We ran RS-DDH on HgAt2 [P42/nmc] and found that its calculated lowest direct band-gap energy E_dir is 1.329 eV.
We ran HSE06 on Cd5S4Te [P3m1] (on the lattice of Hg5S4Te) and found that its calculated lowest direct band-gap energy E_dir is 0.619 eV. In the lab, CdS0.8Te0.2 (alloy, wurtzite, P63mc) shows an optical gap of 2.0 eV (film, direct allowed transition, optical transmission).
When Y6MoO12 [R-3] (+3% shear strain between [11-20] and [1-100]) is calculated with v2-sregTM, the calculated lowest direct band-gap energy E_dir is 2.497 eV.
We ran TASK on SrSc2HfO6 [P-3m1] and found that its calculated lowest direct band-gap energy E_dir is 4.631 eV.
We ran WC on Li2MgZnN2 [R3m] (+1.5% shear strain between [11-20] and [1-100]) and found that its calculated lowest direct band-gap energy E_dir is 1.381 eV.
We ran r2SCAN+D3(BJ) on Cs2Na2OAt2 [I4/mmm] and found that its calculated lowest direct band-gap energy E_dir is 1.671 eV.
We ran HSE06 on ZnGa2Se4 [I-42m] (on the lattice of ZnIn2Se4) and found that its calculated lowest direct band-gap energy E_dir is 1.575 eV. Experiment gives unstrained ZnGa2Se4 (defective stannite, I-42m) a band gap of 2.32 eV (single crystal, 298 K, optical absorption).
When MgZnO2 [P-4m2] (-1% uniaxial strain along [001]) is calculated with HSE06, the calculated lowest direct band-gap energy E_dir is 3.698 eV. When MgZnO2 (alloy, P63mc) is measured, the band gap is 4.5 eV (film).
We ran HSE06 on BaMgOS [P63mc] (on the lattice of BaCdOS) and found that its calculated lowest direct band-gap energy E_dir is 4.431 eV.
We ran GW (G0W0 from PBEsol) on KPtO6I [P312] and found that its calculated lowest direct band-gap energy E_dir is 4.061 eV.
We ran PBE0 on alpha-GeTe (at 1.5 GPa) and found that its calculated lowest direct band-gap energy E_dir is 1.505 eV.
We ran DD-RSH-CAM on CsRb3H4Se4 [P1] (-1% uniaxial strain along [100]) and found that its calculated lowest direct band-gap energy E_dir is 5.205 eV.
We ran r2SCAN+rVV10+SOC on beta-WO3 [Pbcn] (at 12 GPa) and found that its calculated lowest direct band-gap energy E_dir is 2.020 eV. When WO3 (P21/c) at ambient pressure is measured, the smallest direct gap is 3.5 eV (direct optical gap, photoelectrochemical).
When monoclinic Cu2SiS3 [Cc] (+2.4% uniaxial strain along [001]) is calculated with HSE06, the calculated lowest direct band-gap energy E_dir is 2.314 eV, the E(ε) − E(0) is 3.264 meV/atom and the longitudinal stress in uniaxial tension (+) or compression (−) is 2.464 GPa. In the lab, unstrained Cu2SiS3 (Cc) shows a band gap of 2.56 eV (powder).
When LaInTe2 [R3m] (-2% uniaxial strain along [11-20]) is calculated with HSE06, the calculated lowest direct band-gap energy E_dir is 1.902 eV.
We ran HSEsol on Ga3AlP4 [R3m] (-0.8% uniaxial strain along [0001]) and found that its calculated lowest direct band-gap energy E_dir is 2.470 eV.